Cu4Sn2SeSTe4 (Cm, #8) by DFT-HSE06 → theoretical E_gap 0.00 eV
VSe (P63/mmc), +1% biaxial strain in the (0001) plane by DFT-r2SCAN (remark: not the ground state) → spin polarisation near the Fermi level 30.95 %, highest spin magnetic moment among all atomic sites 2.722 μ_B, energy relative to the unstrained structure 1.840 meV/atom, average in-plane stress (σxx + σyy)/2 (tensile > 0) 1.513 GPa
Hg2Cd3Se4Te (Imm2, #44) by r²SCAN+rVV10 (remark: doubtful: the gap is so narrow that the bands may be crossed or inverted) → theoretical min. direct gap 0.091 eV
InTlCl6 (R-3, #148) by SOGGA11 → elastic stiffness coefficient c33 43.48 GPa, elastic stiffness coefficient c44 12.36 GPa, ν_VRH 0.317, longitudinal acoustic velocity (polycrystalline average) 3.080 km/s, transverse wave speed cT in a polycrystalline solid 1.594 km/s, elastic-constant Debye temperature TD 169.7 K
Mg4AuCu2Al (C2/m, #12), +1.5% [100]/[010] shear strain by DFT-r2SCAN → density of states N(E) averaged over approximately EF ± 0.2 eV 0.265 states/eV per atom
MgPb3Se2Te2 (Cmm2, #35), lattice fixed to that of MgHg3Se2Te2 by DFT-PBEsol → density of states N(E) averaged over approximately EF ± 0.2 eV 0.404 states/eV per atom
Sn (Cmcm), -3% biaxial strain in the (001) plane by DFT-r2SCAN → cell length a 4.502 Å, b 12.52 Å, c-axis length 15.61 Å, calculated density 5.378 g/cm3, average nearest-neighbor distance 2.777 Å, distance from tin to the closest atom in its first coordination shell 2.767 Å; vs expt.: unstrained Sn (body-centred tetragonal, I41/amd): density 7.28 g/cm³
copper zinc silicon selenide (Pmn21, #31) by DFT-r2SCAN → theoretical E_gap 0.93 eV; vs expt.: band gap 2.35 eV (roughly, a direct gap, at room temperature, by electrolyte electroreflectance, on a single crystal)
FeCo3Pd4Ni6 (Pm, #6) by r²SCAN+rVV10 → formation enthalpy 0.06 eV/atom
Sc4Sb2PSe (P4/mmm, #123) by PET-OMAD-S (machine-learned potential) → formation enthalpy -1.26 eV/atom
InB4P4Sb (R3m, #160) by DFT-HSE06 → theoretical E_gap 0.00 eV
UPS (P4/nmm, #129) by DFT-PBEsol → density of states N(E) averaged over approximately EF ± 0.2 eV 1.614 states/eV per atom, spin polarisation near the Fermi level 70.80 %, G_VRH 68.96 GPa, Hill Young's modulus EH 172.7 GPa, elastic stiffness coefficient c11 201.8 GPa, elastic stiffness coefficient c12 123.4 GPa
CoNi2Sb8 (P-1) by DFT-PBEsol → density of states N(E) averaged over approximately EF ± 0.4 eV 0.483 states/eV per atom
BaZn2Si (Pmmn, #59) by HSEsol → density of states N(E) averaged over approximately EF ± 0.2 eV 0.252 states/eV per atom, relative energy vs. the R3m polymorph -25.58 meV/atom
TlIF6 (R-3m, #166) by DFT-r2SCAN → conduction-band effective mass 1.26 m0
WMoS2Te2 (R3m, #160) by TASK → conduction-band effective mass 0.94 m0
Cr2TaMoC4 (Pmm2, #25), uniaxial strain ∥ [010]: +1.5%, transverse dimensions constant by N12 → density of states N(E) averaged over approximately EF ± 0.2 eV 0.507 states/eV per atom
Mg2Pb3Se3S2 (Imm2, #44), -0.75% strain applied along the [100] axis by DFT-r2SCAN → theoretical E_gap 0.95 eV
Co5AgCu (I4mm, #107) by DFT-PBEsol → formation enthalpy 0.21 eV/atom
yttrium orthoniobate (P-4m2, #115) by DFT-PBEsol → V/N 11.3 Å^3/atom; vs expt.: YNbO4 (C2/c): volume 12.22 Å³/atom (diffraction)
C4H7N3S2 (P21/c, #14) by SevenNet-0+D3(BJ) (machine-learned potential) (remark: doubtful: it relaxed to a cell whose proportions differ from the given one's by over 8%) → bulk modulus B0 13 GPa
rhombohedral UCdO4, under biaxial strain of +4.5% in the (0001) plane by DFT-PBEsol → V/N 12.8 Å^3/atom; vs expt.: unstrained UCdO4 (Cmmm): volume 14.09 Å³/atom (diffraction)
Hg3PI3 (Pm, #6) by DFT-PBEsol (remark: doubtful) → mean high-frequency relative permittivity 9.015, zero-frequency electronic refractive index (directional average) 3.002
1T-VSe2 (P-3m1) by DFT-PBEsol → total magnetic moment per atom 0.24 μB/atom